r2SCAN+rVV10 shifted to the HSE06 gap run on orthorhombic RbLaZnS3 (No. 63) finished: refractive index for 589 nm light polarised parallel to the a-axis = 2.28, refractive index nb at 589 nm = 2.14, refractive index nc at 589 nm = 2.28
r2SCAN+rVV10 shifted to the HSE06 gap run on orthorhombic SrLaAuTe3 (No. 62) finished: refractive index for 589 nm light polarised parallel to the a-axis = 3.53, refractive index nb at 589 nm = 3.59, refractive index nc at 589 nm = 3.57
r2SCAN+rVV10 shifted to the HSE06 gap run on tetragonal ordered GaSb0.75As0.25 (No. 121) finished: real part of the refractive index at 589 nm with the electric field perpendicular to c = 4.74, refractive index nc at 589 nm = 4.73
r2SCAN+U shifted to the HSE06 gap run on NH4FeMo2O8 (Pnma) finished: refractive index for 589 nm light polarised parallel to the a-axis = 2.07, refractive index nb at 589 nm = 2.05, refractive index nc at 589 nm = 2.07
r2SCAN shifted to the HSE06 gap run on trigonal NaInF4 (No. 144) finished: real part of the refractive index at 589 nm with the electric field perpendicular to c = 1.47, refractive index nc at 589 nm = 1.45
r2SCAN+rVV10 shifted to the HSE06 gap run on monoclinic C8H20Cl3NPd (No. 12) finished: n(589 nm) nearly ⊥ bc = 1.58, refractive index at 589 nm at 7° to the c axis = 1.73, refractive index nb at 589 nm = 1.76
r2SCAN shifted to the HSE06 gap with spin–orbit coupling run on monoclinic CsBiGeO4 (No. 11) finished: refractive index nc at 589 nm = 1.87, refractive index nb at 589 nm = 1.89, n(589 nm) for E ⊥ bc = 1.94
r2SCAN+rVV10 shifted to the HSE06 gap run on tetragonal Sr8P5F (No. 82) finished: real part of the refractive index at 589 nm with the electric field perpendicular to c = 2.98, refractive index nc at 589 nm = 3.29
r2SCAN+rVV10 shifted to the HSE06 gap run on triclinic Rb2AgNp3S8 (No. 1) finished: n(589 nm) at 35° from the b axis = 2.23, principal refractive index at 589 nm (17° from a) = 2.28, refractive index at 589 nm at 25° to the c axis = 2.26
r2SCAN+rVV10 shifted to the HSE06 gap run on C2H20CuLi2N6O22P6 (P-1) finished: principal refractive index at 589 nm (28° from a) = 1.47, refractive index at 589 nm at 15° to the c axis = 1.54, n(589 nm) at 25° from the b axis = 1.55
r2SCAN+rVV10 shifted to the HSE06 gap run on orthorhombic thallium chloride (No. 63) finished: refractive index for 589 nm light polarised parallel to the a-axis = 2.25, refractive index nb at 589 nm = 2.35, refractive index nc at 589 nm = 2.39; vs experimental value: TlCl (Pm-3m): refractive index 2.2 (at 750 nm), refractive index 2.198 (at 750 nm)
r2SCAN+rVV10 shifted to the HSE06 gap run on monoclinic C6H8Ag5N3O11S2 (No. 12) finished: refractive index at 589 nm at 42° to the c axis = 1.88, principal refractive index at 589 nm (41° from a) = 2.01, refractive index nb at 589 nm = 2.01
r2SCAN shifted to the HSE06 gap run on monoclinic CdSbO2Cl (No. 11) finished: n(589 nm) nearly ⊥ bc = 2.05, refractive index nb at 589 nm = 2.14, refractive index at 589 nm at 9° to the c axis = 2.15
r2SCAN+rVV10 shifted to the HSE06 gap run on orthorhombic CsLaMgTe3 (No. 63) finished: refractive index for 589 nm light polarised parallel to the a-axis = 2.68, refractive index nb at 589 nm = 2.48, refractive index nc at 589 nm = 2.63
r2SCAN shifted to the HSE06 gap run on trigonal KBiMgF6 (No. 163) finished: real part of the refractive index at 589 nm with the electric field perpendicular to c = 1.54, refractive index nc at 589 nm = 1.49
r2SCAN+rVV10 shifted to the HSE06 gap run on trigonal Rb2Sn2BiAs (No. 156) finished: real part of the refractive index at 589 nm with the electric field perpendicular to c = 4.49, refractive index nc at 589 nm = 3.21